LDA gives Ag1 Cu2 Mo1 in Pmm2 a volume of 13.5 Å³/atom.
HSE06 gives In1 Sc2 Se1 in R3m a computed band gap of 0.00 eV.
SevenNet-l3i5 (machine-learned potential) gives Bi1 Cs2 P1 Sr2 in P4mm (under biaxial strain of +3% in the (100) plane, other dimensions fixed) an energy relative to the unstrained cell of 9.667 meV/atom and a mean in-plane stress, positive in tension of 0.926 GPa.
PET-OMAD-S (machine-learned potential) gives foordite (tin niobate) a volume of 12.9 Å³/atom. In the lab, it shows a volume of 12.87 Å³/atom (diffraction).
rVV10 gives hexagonal La2O3 in P-3m1 (+2.4% biaxial strain in the (10-10) plane) a volume of 17.2 Å³/atom. As measured, unstrained La2O3 (Ia-3) has a volume of 18.62 Å³/atom (diffraction).
rMS-RPBEl predicts that As1 Ga2 N1 in P3m1 (under biaxial strain of +1% in the (0001) plane, other dimensions fixed) has a computed band gap of 0.00 eV.
r²SCAN+SOC predicts that Hf2 Li1 N1 Zr1 in P4/mmm has a computed band gap of 0.00 eV.
OFR2 predicts that B2 C2 Lu1 in I4/mcm has an energy of formation of -0.45 eV/atom.